formula	space group	method	volume [Å3/atom]	observed
CdI2-type GeI2	P-3m1	HSE06+D3	34	GeI2 (P-6m2): volume 32.94 Å³/atom (diffraction)
terbium zinc antimonide (Tb₅Zn₂Sb)	I4/mcm, tetragonal	r2SCAN	26	-